| formula | space group | system | experiment | functional | remark | calculated band gap [eV] |
|---|---|---|---|---|---|---|
| GaAl2N3 | P-3m1 | +1% axial strain in the [11-20] direction | GaAl2N3 (alloy, P63mc): band gap = 4.87 eV (film, optical transmittance and reflectance) | r²SCAN | - | 3.44 |
| Mg3HgO4 | P4/mmm | - | - | r²SCAN | - | 0.00 |
| Be5Pt | F-43m | under biaxial strain of -1.2% in the (001) plane | - | LDA | doubtful: the gap is so narrow that the bands may be crossed or inverted | 0.12 |
| Si2Sb2TeSe5 | P1 | - | - | HSE06+D3(BJ) | - | 1.07 |